DFT results

Within RPBE+D3, ordered Sn₀.₅Ge₀.₅O₂(001) surface [P4̄2₁m, No. 113] (18.3 Å thin film) is found to have an IP of 5.7 eV.
Within optB86b-vdW, fluorite-type CoSi₂(111) surface [Fm3̄m, No. 225] (18.6 Å thin film) is found to have a work function Φ of 5.3 eV. As measured, CoSi2 (Fm-3m) has a work function of 4.62 eV (polycrystal).
A 2D sheet of YLuCl₆ was studied in PBEsol, where its IP equals 8.3 eV.
Li₃PS₄(100) surface [I4̄2m, No. 121] (13.9 Å thin film) was studied in r2SCAN (remark: doubtful: it includes the strain energy of another functional's geometry), where its surface formation energy equals 0.5 J/m².
CoFe(010) surface [Cmmm, No. 65] (16.0 Å thin film) was studied in PBEsol, where its surface formation energy equals 2.6 J/m².
A lead dopant on a bismuth site in Mn₂SbBi [P6̄m2, No. 187] (12.5% Pb doping) was studied in PBE, where its N(E) within ~0.4 eV of E_F equals 0.563 states/eV per atom, its electron spin polarization in an energy window around E_F equals -8.09 %, its net spin magnetisation per cell equals 53.81 μ_B and its maximum local spin moment equals 3.449 μ_B.
A neutral gallium-site vacancy in In₂GaAlO₆ [R3, No. 146] (40-atom supercell, referenced to the pure elements) was studied in PBE, where its energy of formation equals 8.4 eV.
Within MS2, wurtzite AlN [P6₃mc, No. 186] is found to have a calculated maximum gap around the Fermi energy of 4.561 eV and a calculated energy gap between occupied and unoccupied states of 4.561 eV. Experimentally, it has a band gap of 6.2 eV (2H, direct).
Within PBE, Bi₂TaSbO₈ [Immm, No. 71] (remark: doubtful: the gap is so narrow that the bands may be inverted) is found to have an electron effective mass m* of 0.38 m₀.
Within SCAN, an arsenic dopant on a sulfur site (site 1 of 6) in TaMo₃S₆Se₂ [Pm, No. 6] (16.7% As doping) is found to have a N(E) within ~0.4 eV of E_F of 0.335 states/eV per atom.
Within PBE, Zn3Cd2S3Se2 [Cm] is found to have an average distance between Cd and its 4 nearest neighbours of 2.583 Å and an average distance between Zn and its 4 nearest neighbours of 2.430 Å.
Within PBEsol, a neutral silicon-on-carbon antisite in Si₄Ge₃C [P4̄3m, No. 215] (calculated in a cell of 32 atoms) is found to have a N(E) within ~0.4 eV of E_F of 0.059 states/eV per atom.
Within LDA, MgCr₂O₄ [I4₁/amd, No. 141] is found to have a calculated maximum gap around the Fermi energy of 1.223 eV and a calculated energy gap between occupied and unoccupied states of 1.223 eV. In experiments on MgCr2O4 (Fd-3m), the band gap is 3.1 eV (nanostructure).
The (11-20) surface of MgZrN2 [R-3m] (9.7 Å film) was studied in PBEsol, where its IP equals 3.7 eV.
Within PBEsol, the (101̄0) surface of hexagonal diamond (C) (hydrogen-terminated film, 10.8 Å thick) is found to have an IP of 2.9 eV.
Al substituting for Si in tetragonal WSi2 [I4/mmm] (1 in 18) was studied in PBE (remark: doubtful), where its N(E) within ~0.4 eV of E_F equals 0.163 states/eV per atom.
The (100) surface of ZrO2 [Pca21] (5.3 Å film) was studied in PBE, where its surface formation energy equals 1.0 J/m². Experimentally, ZrO2 (phase not stated) has a mean surface energy of 0.6 J/m².
A sheet of Bi4S3Te3 [C2/m] (2 layers) was studied in PBE+D3(BJ), where its avg. NN distance r_NN equals 2.857 Å, its out-of-plane distance between the outermost atoms equals 18.02 Å and its average layer spacing d_avg equals 10.16 Å.
Within PET-OMat-S (machine-learned potential), Mn2VPO7 [Cm] is found to have a mixing energy relative to Mn₂V₂O₇ and Mn₂P₂O₇ in the C2/m structure of -9.196 meV atom⁻¹.
Neutral interstitial gallium in In₂GaN₃ [P3m1, No. 156] (calculated in a cell of 36 atoms) was studied in rSCAN (remark: doubtful: the moment doesn't fit the electron count, so bands are partly filled on this k-mesh), where its net spin magnetisation per cell equals 0.875 μ_B and its maximum local spin moment equals 0.117 μ_B.
Within r2SCAN, a neutral platinum-on-silicon antisite (next to 6 Ni, 1 Pt and 6 Si) in PtNi₃Si₄ [R3, No. 146] (calculated in a cell of 32 atoms) is found to have a N(E) within ~0.4 eV of E_F of 0.287 states/eV per atom.
B20 MnSi(001) surface (11.2 Å thin film) was studied in MACE-MPA-0 (machine-learned potential), where its surface formation energy equals 2.0 J/m².
Within GLLB-SC, a sheet of BN [P-6m2] (2 layers) is found to have a reciprocal of the direction-averaged inverse hole effective mass of 2.210 m₀.
Within PBE+D3(BJ), CdO [Fm3̄m, No. 225] is found to have a bulk modulus of 140 GPa. Measurements on it find a bulk modulus of 150 GPa (powder, high-pressure X-ray diffraction).
Within r2SCAN, B20 NiSi(001) surface [P2₁3, No. 198] (11.2 Å thin film) is found to have a work function Φ of 4.8 eV. In the lab, NiSi (Pnma) shows a work function of 4.84 eV.
Zr2GeSiO8 [I-4] was studied in rigid-ion Morse (force field), where its atomic volume equals 10 Å³ per atom.
Within PBE, CoNiSi₄(100) surface [C2/m, No. 12] (12.3 Å thin film) (remark: doubtful: it includes the strain energy of another functional's geometry) is found to have a surface formation energy of 1.3 J/m².
Sb substituting for Sn in Au5Sn [R32] (1 in 4) was studied in TPSS (remark: doubtful), where its N(E) within ~0.4 eV of E_F equals 0.260 states/eV per atom.
Within PBE, ordered CdS₀.₂Te₀.₈(112̄0) surface [R3m, No. 160] (6.9 Å thin film) is found to have an avg. NN distance r_NN of 2.732 Å, a separation of the film's two opposite outermost atomic planes of 5.118 Å and a min. internuclear distance of 2.499 Å.
A sheet of Fe2SSe [P21/m] (1 layer) was studied in LDA (remark: doubtful), where its N(E) within ~0.2 eV of E_F equals 0.595 states/eV per atom.
Si substituting for In in CuAu-ordered GaInP2 [P-4m2] (25% Si) was studied in PBEsol, where its unit-cell parameter a equals 3.933 Å, its unit-cell edge length c equals 5.662 Å, its average bond length at the dopant site (4 nearest neighbors) equals 2.339 Å and its relative change in mean atomic volume equals -3.242 %.
Within MACE-MPA-0 (machine-learned potential), a neutral Ti vacancy in TiZr2N3 [P-3m1] (24-atom cell, from the pure elements) is found to have an energy of formation of 3.3 eV.